Computed values

RbLi2InBr6 in R-3, #148 by r2SCAN → energy of formation -1.6 eV per atom
Hf2O in P-3m1, on the lattice of Ti2O by r2SCAN → resistivity from phonons at 300 K (in the basal plane) 18.08 μΩ cm, resistivity from phonons at 300 K (along c) 8.270 μΩ cm, electron-phonon coupling constant λ 0.272, electrons' mean free path at 300 K 12.72 nm
hexagonal lithium iodate, at 2.5 GPa by AM05 → computed smallest direct gap 2.643 eV
Pb2GeSiS8 in C2/m, #12 by PBEsol (remark: without LO-TO splitting) → top optical phonon 404 cm⁻¹
Sn2PtSSe5 in P3m1, at 4 GPa by B3LYP → computed band gap 0.7 eV
CaTiF6 in Fm-3m, -1% uniaxial strain along [110] by LDA → volume 17 Å³ per atom [experimental value: unstrained CaTiF6 (R-3m): volume 16.99 Å³/atom (diffraction)]
CdSnSeO6 in P312 by r2SCAN (remark: without LO-TO splitting) → top optical phonon 676 cm⁻¹
Rb2Cu2SSe in Amm2 by r2SCAN+D3(BJ)-ATM → energy of formation -0.9 eV per atom